Within PET-OMat-S (machine-learned potential), Al2Ga5As3Sb4 (space group R3m, rhombohedral) is found to have a shear modulus (Hill average) of 30.12 GPa, a Young's modulus (Hill average) of 75.09 GPa, an elastic constant C11 of 92.43 GPa, an elastic constant C12 of 29.03 GPa, an elastic constant C13 of 24.05 GPa and an elastic constant C33 of 105.4 GPa.
W3V2ZrSi3 (space group Amm2, orthorhombic) was studied in PET-OMat-S (machine-learned potential), where its shear modulus (Hill average) equals 96.41 GPa, its Young's modulus (Hill average) equals 249.8 GPa, its highest zone-centre vibration of the computed cell equals 469.4 cm⁻¹, its energy of mixing from ZrWSi and VWSi in the P-62m structure equals 42.77 meV/atom, its Poisson's ratio (Hill average) equals 0.295 and its longitudinal speed of sound in a polycrystal equals 5.736 km/s.
Within PET-OMAD-S+D3(BJ) (machine-learned potential), In2Ga3P5 (space group R3m) is found to have a shear modulus (Hill average) of 36.51 GPa, a Young's modulus (Hill average) of 94.54 GPa, an elastic constant C11 of 130.8 GPa, an elastic constant C12 of 50.94 GPa, an elastic constant C13 of 44.35 GPa and an elastic constant C33 of 150.6 GPa.
Within PET-MAD-S 1.6 (machine-learned potential), ordered Mg5Al1.5In0.5 (space group Cm, monoclinic) is found to have a shear modulus (Hill average) of 24.48 GPa, a Young's modulus (Hill average) of 62.31 GPa, a highest zone-centre vibration of the computed cell of 315.9 cm⁻¹, a Poisson's ratio (Hill average) of 0.273, a longitudinal speed of sound in a polycrystal of 5.695 km/s and a transverse speed of sound in a polycrystal of 3.183 km/s.
In4Au (space group Ccce, orthorhombic) was studied in PET-OMat-S (machine-learned potential), where its shear modulus (Hill average) equals 6.68 GPa, its Young's modulus (Hill average) equals 19.05 GPa, its Poisson's ratio (Hill average) equals 0.426, its longitudinal speed of sound in a polycrystal equals 2.487 km/s, its transverse speed of sound in a polycrystal equals 0.894 km/s and its elastic Debye temperature equals 102.0 K.
Within MACE-MPA-0 (machine-learned potential), Zr2TiSi3O12 (space group P2) is found to have a shear modulus (Hill average) of 19.97 GPa, a Young's modulus (Hill average) of 53.46 GPa, a highest zone-centre vibration of the computed cell of 982.4 cm⁻¹, an energy of mixing from TiSiO4 and ZrSiO4 in the P2 structure of -13.32 meV/atom, a Poisson's ratio (Hill average) of 0.339 and a longitudinal speed of sound in a polycrystal of 5.338 km/s.
face-centered cubic Ir was studied in SevenNet-l3i5 (machine-learned potential), where its shear modulus (Hill average) equals 122.7 GPa, its Young's modulus (Hill average) equals 329.9 GPa, its elastic constant C11 equals 461.6 GPa, its elastic constant C12 equals 300.5 GPa, its elastic constant C44 equals 162.6 GPa and its Poisson's ratio (Hill average) equals 0.345. Experiment gives it a shear modulus of 210 GPa (fcc, 298 K, annealed), a Young's modulus of 527 GPa (fcc, 293 K, dynamic), a C11 of 590 GPa (fcc), a C12 of 242 GPa (fcc, 298 K), a C44 of 256 GPa (single crystal, 300 K) and a Poisson's ratio of 0.26 (fcc, 298 K, annealed).
Within EAM (force field), Cu (space group Fm-3m) is found to have a shear modulus (Hill average) of 47.88 GPa, a Young's modulus (Hill average) of 128.9 GPa, an elastic constant C11 of 171.3 GPa, an elastic constant C12 of 124.0 GPa, an elastic constant C44 of 76.50 GPa and a Poisson's ratio (Hill average) of 0.346. Measurements on it find a shear modulus of 48 GPa (bulk), a Young's modulus of 124 GPa (fcc), a C11 of 168.3 GPa (single crystal, 298 K), a C12 of 121.4 GPa (fcc), a C44 of 75.3 GPa (fcc) and a Poisson's ratio of 0.36 (commercially pure).
Within PET-OMat-S (machine-learned potential), VNbTaC2N (space group Pm, monoclinic) is found to have a shear modulus (Hill average) of 118.0 GPa, a Young's modulus (Hill average) of 306.5 GPa, a highest zone-centre vibration of the computed cell of 723.3 cm⁻¹ and an energy of mixing from TaNbVN3 and TaNbVC3 in the P-6 structure of -15.10 meV/atom.
ordered Si1.25Ge1.75N4 (space group P1, triclinic) was studied in SevenNet-0 (machine-learned potential), where its shear modulus (Hill average) equals 94.68 GPa, its Young's modulus (Hill average) equals 240.8 GPa and its Poisson's ratio (Hill average) equals 0.272.
Within DFT-PBE, HfGeZrTiO8 (space group P2, monoclinic) is found to have a shear modulus (Hill average) of 48.70 GPa, a Young's modulus (Hill average) of 133.7 GPa, a highest zone-centre vibration of the computed cell of 794.5 cm⁻¹, a Poisson's ratio (Hill average) of 0.373, a longitudinal speed of sound in a polycrystal of 6.553 km/s and a transverse speed of sound in a polycrystal of 2.952 km/s.
Zn3Mg3Te5Se (space group P31m, trigonal) was studied in PET-OMat-S+D3(BJ) (machine-learned potential), where its shear modulus (Hill average) equals 15.14 GPa, its Young's modulus (Hill average) equals 40.64 GPa, its highest zone-centre vibration of the computed cell equals 297.6 cm⁻¹, its energy of mixing from MgZnTe2 and MgZnSe2 in the P3m1 structure equals 21.95 meV/atom, its Poisson's ratio (Hill average) equals 0.342 and its longitudinal speed of sound in a polycrystal equals 3.694 km/s.